crystal	space group	case	functional	remark	result	lab value
CsFe2As2	I4/mmm	-	optB88-vdW	-	electronic DOS in a window of about ±0.2 eV centered on the Fermi energy 0.814 states/eV per atom; spin polarization near EF -63.05 %; maximum site-projected spin moment 0.839 μB	-
Ag2SbGaSe4	Aem2, no. 39	-	r2SCAN+D4	doubtful: it includes the strain energy of another functional's geometry	energy relative to the ordered I-4 structure 25.41 meV per atom	-
CrAlF6	P4/mmm, no. 123	P4/mmm ordering, 33% unlike pairs	DFT (LDA)	-	magnetic moment 0.38 μB/atom	-
LaPdSn2	P4/nmm, no. 129	-	DFT-r2SCAN	-	electronic DOS in a window of about ±0.2 eV centered on the Fermi energy 0.701 states/eV per atom	-
NaEuAg2Cu2Ge4	C222, no. 21	-	DFT-HSE06	doubtful: it includes the strain energy of another functional's geometry	enthalpy of formation -0.14 eV per atom	-
Hf2SnSSe5	P3m1	+2% biaxial strain in the (0001) plane	r2SCAN0	-	calculated direct gap Eg,dir 2.800 eV	-
CrPt6Tl	P4/mmm	-	revTPSS	-	electronic DOS in a window of about ±0.2 eV centered on the Fermi energy 1.017 states/eV per atom; spin polarization near EF 39.71 %; maximum site-projected spin moment 2.552 μB	-
ZnPo	P6_3mc, no. 186	(0001) plane strained biaxially by +3%	DFT-HSE06	-	cell volume per atom 33.5 Å^3/atom	unstrained ZnPo (F-43m): volume = 31.39 Å³/atom (diffraction)